compound, space group, system, method, remark, result, measured
Y2O3, R-3c, "neutral H interstitial, 30-atom cell", HSE06@PBE, doubtful, calculated max. energy gap near EF 2.627 eV, "undoped Y2O3 (cubic, Ia-3): band gap 5.6 eV"
(010) TiGeO4 surface, Cmmm, 13.0 Å thick film, SevenNet-l3i5 (machine-learned potential), -, E_surf 0.74 J m-2, -
In2PAs, Pmn21, "(100) surface, 4.3 Å film", WC, -, ionisation energy 5.27 eV, -
V2Mn, P-3m1, "Ti substituting for Mn, 1 in 9", GGA-PBE, -, mean density of states in a window of roughly ±0.4 eV centred on EF 0.922 states/eV per atom, -
(0001) hexagonal close-packed Ti surface, -, 9.3 Å thick film, PW91, doubtful: it includes the strain energy of another functional's geometry, E_surf 1.94 J m-2, Ti (P63/mmc): mean surface energy 1.7 J/m²
(110) ZB GaAs surface, -, 12.2 Å thick film, GGA-PBE, -, average nearest-neighbor distance 2.482 Å; extent of the slab's atomic coordinates along the surface normal 10.69 Å; shortest interatomic distance 2.466 Å, -
Hf2V2GeSi, P4mm, "neutral Hf vacancy (13-fold site), 24-atom cell", WC, -, mean density of states in a window of roughly ±0.4 eV centred on EF 0.637 states/eV per atom, -
GeS, R3m, -, rev-vdW-DF2, -, mean atomic volume 20.5 Å^3/atom, GeS (Pnma): volume 20.54 Å³/atom (diffraction)
HfZrN2, Pmma, "C_N (next to 4 Hf and 2 Zr), sublattice concentration 1/16", GGA-PBE, doubtful: it includes the strain energy of another functional's geometry, substitution energy E_sub 1.71 eV, -
(100) ferroelectric orthorhombic ZrO2 surface, -, 5.3 Å thick film, HSE06@PBE, -, ionisation energy 8.55 eV, -
Li4NH, I41/a, -, r²SCAN, -, lattice parameter a 4.818 Å; lattice parameter c 9.826 Å; mass per unit volume 1.245 g/cc; average nearest-neighbor distance 1.931 Å; shortest interatomic distance 1.915 Å, "a = 4.886, c = 9.918 Å (tetragonal low-temperature phase, 298 K, powder XRD)"
BaCaSn2O6, I-42m, -, GGA-PBEsol, doubtful, average nearest-neighbor distance 2.168 Å; lattice parameter c 8.256 Å, -
(110) TaNbC2 surface, P4/mmm, 4.5 Å thick film, r2SCAN+D3(BJ), -, calculated band gap 0.00 eV, -
(11-20) Mg2CdZnO4 surface, P3m1, 6.6 Å thick film, GGA-PBE, -, electron affinity χ 3.92 eV, -
RuCo3Ni2, P3m1, -, vdW-DF2, doubtful: it includes the strain energy of another functional's geometry, ΔEf 0.20 eV/atom, -
(11-20) SnSiC2 surface, R3m, 8.3 Å thick film, LDA, doubtful: it includes the strain energy of another functional's geometry, E_surf 2.21 J m-2, -
(010) Ga2AlAs3 surface, Imm2, 12.1 Å thick film, r²SCAN, doubtful: it includes the strain energy of another functional's geometry, E_surf 0.71 J m-2, -
Bi2CoAlO6, Pmm2, "V_O× (next to 2 Al), 30-atom host supercell", rev-vdW-DF2, not the ground state, total spin moment per cell 10 Bohr magnetons; largest on-site spin moment 2.641 Bohr magnetons, -
Ti2NbN3, I4/mmm, "Sn_Nb, sublattice concentration 1/5", r²SCAN, -, "lattice parameter a 3.068 Å; lattice parameter c 12.89 Å; ⟨dNN⟩ (dopant site, 6-fold coordination) 2.139 Å; lattice volume change on a per-atom basis 1.437 %", -
PdNi3Si4, P21/m, -, r²SCAN, doubtful: it includes the strain energy of another functional's geometry, ΔEf -0.46 eV/atom, -
moissanite-6H (SiC), -, "Ga_Si (site 1 of 3), 16.7% Ga substitution", LDA, doubtful, total spin moment per cell 0.123 Bohr magnetons; largest on-site spin moment 0.049 Bohr magnetons, -
Sc2AsPO8, I-4m2, -, GGA-PBE, -, VRH shear modulus G 69.58 GPa; Hill-averaged Young's modulus 179.5 GPa; highest zone-center phonon frequency of the computed cell 1011 cm-1; ΔE_mix vs. I41/amd ScPO4 and I41/amd ScAsO4 4.858 meV/atom; Poisson's ratio (Hill) 0.290; polycrystalline longitudinal sound velocity 7.725 km s⁻¹, -
In4GaSb5, Imm2, -, GGA-PBEsol, -, mean atomic volume 33.4 Å^3/atom, -
Al2BN3, Amm2, -, rVV10, -, mass per unit volume 2.523 g/cc; average nearest-neighbor distance 1.583 Å; lattice parameter a 6.284 Å; cell parameter along the b axis 8.819 Å; lattice parameter c 5.074 Å; mean nearest-neighbour (NN) distance of boron for a coordination number of 3 1.475 Å, -
InGa2N3, P63mc, "Mn substituting for Ga (site 1 of 2), 1 in 12", GGA-PBE, "doubtful: the moment doesn't fit the electron count, so bands are partly filled on this k-mesh", total spin moment per cell 3.875 Bohr magnetons; largest on-site spin moment 3.022 Bohr magnetons, -
cubic RbCdF3, Pm-3m, -, HSE06@PBE, -, calculated max. energy gap near EF 5.083 eV; calculated highest occupied to lowest unoccupied eigenvalue gap 5.083 eV, -
(001) LiGe surface, I41/amd, 17.1 Å thick film, GGA-PBEsol, -, average nearest-neighbor distance 2.681 Å; extent of the slab's atomic coordinates along the surface normal 15.68 Å; shortest interatomic distance 2.622 Å, -
Si2CGe, R3m, -, GGA-PBEsol, -, lattice parameter a 3.356 Å; lattice parameter c 18.08 Å; mass per unit volume 3.976 g/cc; average nearest-neighbor distance 2.026 Å; shortest interatomic distance 1.904 Å, -
Cd2InSbS4Br2, Cm, -, PET-MAD-S 1.6 (machine-learned potential), -, ΔEf -0.75 eV/atom, -
(100) orthorhombic MgGeN2 surface, -, 11.0 Å thick film, HSE06@PBE, -, calculated smallest direct gap 2.701 eV, "MgGeN2 (Pna21): band gap 4.28 eV (film, optical transmittance)"
IrCo, -, "(001)-oriented film, around 9 Å thick, {311} surface in the parent cubic setting", GGA-PBEsol, doubtful, mean density of states in a window of roughly ±0.2 eV centred on EF 1.712 states/eV per atom, -
HgZnSSe, R3m, "V_S×, 28-atom host supercell", GGA-PBEsol, -, average nearest-neighbor outward relaxation at the defect site -0.037 Å; greatest distance moved by any host atom 1.821 Å, -